{"compound": "Cd3BeSe3Te", "space_group": "P3m1", "method": "PBEsol", "cell volume per atom [A^3/atom]": 26.7}
{"compound": "monoclinic W4S7Se", "space_group": "Pm", "method": "GFN1-xTB (tight binding)", "cell volume per atom [A^3/atom]": 17.3}
{"compound": "ZnTe", "space_group": "F-43m", "system": "+2.4% biaxial strain in the (001) plane", "method": "PET-OMAD-S (machine-learned potential)", "cell volume per atom [A^3/atom]": 28.6, "observed": "unstrained ZnTe (F-43m): volume 28.22 Å³/atom (diffraction)"}
{"compound": "trigonal PbSi7C4Ge4", "space_group": "P3m1", "system": "external pressure of 2.5 GPa", "method": "PBEsol", "cell volume per atom [A^3/atom]": 15.1}
{"compound": "WN", "space_group": "P63/mmc", "method": "optB86b-vdW", "cell volume per atom [A^3/atom]": 10.1, "observed": "WN (P-6m2): volume 10.23 Å³/atom (diffraction)"}
{"compound": "NbMoS4", "space_group": "R3m", "system": "-0.8% uniaxial strain along [1-100]", "method": "LDA", "cell volume per atom [A^3/atom]": 17.2}
{"compound": "cubic TiNbMo2", "space_group": "Fm-3m", "method": "MACE-MPA-0 (machine-learned potential)", "cell volume per atom [A^3/atom]": 16.6}
{"compound": "AgBiO2", "space_group": "R-3m", "method": "PBEsol", "cell volume per atom [A^3/atom]": 14.9}
{"compound": "monoclinic Sn3Ge3N8", "space_group": "C2", "method": "PET-MAD-S 1.6 (machine-learned potential)", "cell volume per atom [A^3/atom]": 13.1}
{"compound": "trigonal Zn8S5Se3", "space_group": "P3m1", "method": "Stillinger-Weber (force field)", "cell volume per atom [A^3/atom]": 21.0}
{"compound": "orthorhombic Fe3Co4Pt", "space_group": "Cmmm", "method": "EAM (force field)", "remark": "doubtful: it relaxed to a cell whose proportions differ from the given one's by over 8%", "cell volume per atom [A^3/atom]": 11.4}
{"compound": "2H-BaMnO3", "space_group": "P63/mmc", "system": "external pressure of 1.5 GPa", "method": "PET-OMat-S+D3(BJ) (machine-learned potential)", "remark": "not the ground state", "cell volume per atom [A^3/atom]": 13.8, "observed": "BaMnO3 (P63/mmc) at ambient pressure: volume 13.54 Å³/atom (diffraction)"}
{"compound": "monoclinic ZrO2", "space_group": "P21/c", "system": "ε_biax = -3% in the (001) plane", "method": "PET-MAD-S 1.6 (machine-learned potential)", "cell volume per atom [A^3/atom]": 11.5, "observed": "unstrained ZrO2 (P21/c): volume 11.74 Å³/atom (diffraction)"}
{"compound": "tetragonal LaYSc2O6", "space_group": "P4/mmm", "method": "PBEsol", "cell volume per atom [A^3/atom]": 12.8}
{"compound": "trigonal InGaSb2", "space_group": "P3m1", "system": "ε_biax = -1% in the (0001) plane", "method": "PBE", "cell volume per atom [A^3/atom]": 33.2}
{"compound": "orthorhombic MgSiAs2O8", "space_group": "Amm2", "method": "MACE-MPA-0+D3(BJ) (machine-learned potential)", "cell volume per atom [A^3/atom]": 11.5}
{"compound": "hexagonal Na5LiSe6", "space_group": "P-62m", "system": "uniaxial [001] strain of -1.6%", "method": "PET-MAD-S 1.6 (machine-learned potential)", "cell volume per atom [A^3/atom]": 24.8}
{"compound": "CaTaNb2O6", "space_group": "Amm2", "system": "-1.5% biaxial strain in the (100) plane", "method": "PBEsol", "cell volume per atom [A^3/atom]": 12.1}
{"compound": "Mo", "space_group": "Im-3m", "method": "PBEsol", "cell volume per atom [A^3/atom]": 15.4, "observed": "volume 15.58 Å³/atom (diffraction)"}
{"compound": "Ti2N2O", "space_group": "Cc", "system": "-3.6% biaxial strain in the (001) plane", "method": "PET-OMat-S (machine-learned potential)", "cell volume per atom [A^3/atom]": 10.2}
{"compound": "Ti2Ru4PtAl3", "space_group": "R3m", "method": "PBE", "cell volume per atom [A^3/atom]": 14.1}
{"compound": "HfZrGe2O8", "space_group": "Pmmm", "method": "PET-OMat-S (machine-learned potential)", "cell volume per atom [A^3/atom]": 11.5}
{"compound": "tetragonal GeHf5N8", "space_group": "I-4", "system": "ε_biax = -1% in the (001) plane", "method": "PET-OMat-S (machine-learned potential)", "cell volume per atom [A^3/atom]": 13.0}
{"compound": "trigonal LaYAl2O6", "space_group": "P-3m1", "method": "MACE-MPA-0+D3(BJ) (machine-learned potential)", "cell volume per atom [A^3/atom]": 12.6}